DFT results

Compound	Space group	lab value	Theory	Remark	Cell volume per atom [Å³/atom]
Al4Zr4Te3Se	I4mm	-	r²SCAN	-	22.6
LaZrNbN3	P2_1/m	-	r²SCAN	-	13.4
Hf4Mn2Ir4NiPtAl4	I-42m	-	GGA-PBEsol	-	14.8
Cs2MgSi	Cmcm	-	vdW-DF	-	44.5
Sr2SiO4	Fddd	-	HSE	-	15.1
ScInCrF6	C2	-	SevenNet-l3i5 (machine-learned potential)	-	18.5
MgNiO3	Pnma	-	r²SCAN+rVV10	-	8.7
InGaB2As4	P1	-	SevenNet-0 (machine-learned potential)	-	19.1
Co2Ni4Cu3Pt	C2	-	GGA-PBEsol	-	11.2
Sc6S5	C2/m	-	HSEsol+SOC	-	18.0
LaB2C	R-3m	-	SOGGA	-	12.5
Fe5Ni7	C2/m	-	EAM (force field)	-	11.2
Co3Al	P-6m2	-	EAM (force field)	doubtful: it relaxed to a cell whose proportions differ from the given one's by over 8%	12.3
Y7In2Se3	C2/m	-	SevenNet-l3i5 (machine-learned potential)	-	27.3
AcSCl	F-43m	-	r²SCAN	-	29.3
Fe3Pt2	I4/mmm	-	GGA-PBEsol	doubtful: it relaxed to a cell whose proportions differ from the given one's by over 8%	13.1
Bi2SSeTe	P21/m	-	rev-vdW-DF2	-	30.5
ordered Sc0.6Ga0.4N	Immm	-	PET-OMAD-S (machine-learned potential)	-	10.5
ordered Sn0.25Si0.75O2	P-4m2	-	MACE-MPA-0 (machine-learned potential)	-	19.8
NiPd3Au3In2	Cm	-	r²SCAN	-	16.4
W4Os8Ga3Sn	I4/mmm	-	GGA-PBEsol	-	14.6
Zn4Cd3InGa4	I4mm	-	r²SCAN+D3(BJ)-ATM	-	18.5
Ca2PbI6	P-31m	-	HSE06+D3	-	42.9
Ga4N3P	R3m	-	r²SCAN	-	13.3
BiTe2	C2/m	-	rVV10	-	36.4
ZrSc5Fe4Cu2	I4/mmm	-	GGA-PBEsol	-	15.3
Zr2Sn	I4/mmm	-	r²SCAN	-	22.5
Li3PSSe3	Cm	-	r²SCAN	-	22.0
Au4SnSiSb2	Imma	-	GGA-PBEsol	-	21.2
Fr3KBrCl3	Amm2	-	PET-MAD-S 1.6+D3(BJ) (machine-learned potential)	-	42.1
Ga4Al2N3AsP2	R3	-	GGA-PBEsol	-	15.6
Cu3Au-type MnNi3	-	volume 11.60 Å³/atom (diffraction)	PET-OMat-S (machine-learned potential)	-	11.2